Q: What does DFT (PBEsol) give for a neutral Nb vacancy in rock-salt NbC (Fm-3m) (54-atom cell, Nb-rich)?
A: The formation energy is 4.7 eV.

Task: estimate the DFT (PBE) result for ordered K0.75Rb0.25H (Pm-3m, no. 221).
Answer: directionally averaged hole effective mass (harmonic mean) 1.075 mₑ, modulus of rigidity (Hill average) 10.17 GPa, VRH Young's modulus 24.42 GPa, highest zone-center phonon frequency of the computed cell 642.6 1/cm, energy relative to the composition-weighted average of RbH and KH in their Fm-3m forms 7.069 meV atom⁻¹ and isotropic Poisson ratio (VRH) 0.201

Q: What does DFT (PBE) give for the (001) surface of CdSb4 (P21/c) (9.1 Å film)?
A: The density of states within about 0.2 eV of the Fermi energy is 0.183 states/eV per atom.

Q: What does DFT (PBEsol) give for CuPtCo (P3m1, no. 156)?
A: The calculated energy gap is 0.0 eV.

Task: estimate the DFT (PBE) result for Al3ScY2La2O12 (P-4, no. 81) (remark: doubtful: it includes the strain energy of another functional's geometry).
Answer: formation enthalpy -3.3 eV per atom

Experimentally, C (diamond, Fd-3m) has a shear modulus of 535 GPa (isotropic average) and a Young's modulus of 1100 GPa (approximate value).
Task: estimate the DFT (PBEsol) result for hexagonal diamond (C).
Answer: modulus of rigidity (Hill average) 532.6 GPa, VRH Young's modulus 1147 GPa, C11 1217 GPa, C12 108.3 GPa, C13 19.18 GPa and C33 1337 GPa

Task: estimate the DFT (PBEsol) result for the (010) facet of ordered ZnS0.4Se0.4Te0.2 (Imm2, no. 44) (8.0 Å thick film).
Answer: EA 3.7 eV

Q: What does DFT (PBEsol) give for SnTiPb2O6 (P4mm, no. 99)?
A: The a-axis lattice constant is 3.993 Å, the c-axis lattice parameter is 8.172 Å, the volumetric mass density is 8.628 g/cm^3, the mean nearest-neighbor separation is 2.080 Å and the mean interatomic distance between titanium and its 6 nearest neighbouring atoms is 1.990 Å.

Task: estimate the HSE06@PBE result for the (11-20) facet of PbSrF4 (R-3m, no. 166) (6.3 Å thick film).
Answer: calculated energy gap 5.8 eV

In the lab, SnO (P4/nmm) shows an optical gap of 4.2 eV (nanostructure, 1 layer, electron energy-loss onset).
Q: What does GLLB-SC give for a sheet of SnO (Pmn21) (1 layer)?
A: The calculated energy gap is 4.3 eV.

Q: What does PBE+D3(BJ) give for a neutral Hf vacancy (site 1 of 2) in Hf3ZrSe8 (P-3m1) (36-atom cell) (remark: doubtful: the moment doesn't fit the electron count, so bands are partly filled on this k-mesh)?
A: The calculated energy gap between occupied and unoccupied states is 0.000 eV.

Task: estimate the PBE0@PBE result for a (0001) thin film of Ge3N4 (~8 Å thick, outermost N replaced by As).
Answer: calculated Eg^dir 2.766 eV

Task: estimate the DFT-LDA result for neutral V_{Ta} in TaSTe (I-4m2, no. 119) (24-site supercell, all Δμ = 0 relative to the elemental phases) (remark: doubtful: it includes the strain energy of another functional's geometry).
Answer: formation energy 2.8 eV

Task: estimate the PBEsol+D3(BJ) result for AlGa2BAs4 (Pm, no. 6).
Answer: CBM effective mass 0.22 mₑ

Q: What does HSE06+D3(BJ) give for neutral Al_{P} (site 7 of 8) in ordered In0.375Al0.625P (Cm, no. 8) (32-atom supercell)?
A: The calculated energy gap between occupied and unoccupied states is 0.000 eV.

Task: estimate the DFT (PBE) result for a neutral O vacancy (next to 2 Cu) in Sr2CuO3 (Immm) (30-atom cell, from the pure elements).
Answer: formation energy 2.4 eV

Q: What does DFT (PBE) give for the (100) facet of TaTiO4 (I-4m2, no. 119) (5.9 Å thick film)?
A: The specific surface energy is 0.8 J m⁻².

Task: estimate the LAK result for Ni substituting for Co in YCo2Ge2 (I4/mmm) (1 in 10) (remark: doubtful: it includes the strain energy of another functional's geometry).
Answer: ΔE_sub -0.5 eV

Task: estimate the DFT (PBEsol) result for an atomically thin sheet of HfSSe.
Answer: a-axis lattice constant 3.553 Å and thickness between the outermost atoms 3.236 Å

Q: What does r2SCAN+D4 give for a neutral K vacancy in antifluorite K2O (Fm-3m) (48-atom cell)?
A: The net spin magnetisation per cell is 1 μ_B and the highest spin magnetic moment among all atomic sites is 0.099 μ_B.

Q: What does PW91 give for a neutral Al-on-Ga antisite (site 3 of 3) in Ga3AlO6 (R3) (40-atom cell, from the pure elements) (remark: doubtful: it includes the strain energy of another functional's geometry)?
A: The formation energy is -2.9 eV.

Q: What does DFT (PBE) give for a sheet of SnCuO2 (remark: doubtful)?
A: The density of states within about 0.4 eV of the Fermi energy is 0.317 states/eV per atom.

Q: What does DFT (PBE) give for neutral V_{Al} in AlLaO3 (I4/mcm, no. 140) (40-atom supercell)?
A: The net spin magnetisation per cell is 2.995 μ_B and the highest spin magnetic moment among all atomic sites is 0.198 μ_B.

Task: estimate the DFT (PBE) result for Fe_{Ru} (site 1 of 7) in PtRu11 (Pmm2, no. 25) (4.55% Fe doping).
Answer: a-axis lattice constant 2.722 Å, b-axis length 12.93 Å, c-axis lattice parameter 4.718 Å, average distance from the dopant site to its 12 nearest neighbors 2.688 Å and ΔV/V (per-atom volumes) -0.583 %

In the lab, CdSe0.8Te0.2 (alloy, P63mc) shows a band gap of 1.56 eV (film, optical absorption).
Task: estimate the optB88-vdW result for the (100) facet of ordered CdSe0.8Te0.2 (I-4m2, no. 119) (6.7 Å thick film).
Answer: calculated Eg^dir 1.323 eV

Q: What does revPBE give for a sheet of Pb4TeSe3 (remark: doubtful: it includes the strain energy of another functional's geometry)?
A: The alloy formation energy referenced to the corresponding PbSe and PbTe sheets is 15.77 meV atom⁻¹.

When MgO (Fm-3m) is measured, the electron affinity is 1 eV.
Q: What does DFT (PBEsol) give for the (110) surface of MgO (Fm-3m) (10.4 Å film)?
A: The EA is 2.5 eV.

Q: What does DFT (PBE) give for Ni3P2Cl2 (C2/m, no. 12) (remark: without LO-TO splitting)?
A: The maximum zone-center phonon frequency (no LO-TO splitting) is 373 1/cm.

Q: What does DFT (PBE) give for NaCsF3 (Pm-3m, no. 221)?
A: The volumetric mass density is 3.690 g/cm^3, the mean nearest-neighbor separation is 2.477 Å, the a-axis lattice constant is 4.576 Å and the mean interatomic distance between sodium and its 4 nearest neighbouring atoms is 2.288 Å.

Q: What does SevenNet-0+D3(BJ) (machine-learned potential) give for C_{N} in a sheet of BN (1 of 16 replaced)?
A: The ΔE_sub is 4.1 eV.

Task: estimate the WC result for neutral V_{Bi} in Bi3Sr4 (I-43d, no. 220) (supercell size: 28 atoms, chemical potential limit: Bi-rich) (remark: doubtful: it includes the strain energy of another functional's geometry).
Answer: formation energy 1.0 eV

Q: What does SevenNet-0+D3(BJ) (machine-learned potential) give for Al4Y3LaO12 (Im-3m, no. 229)?
A: The formation enthalpy is -3.4 eV per atom.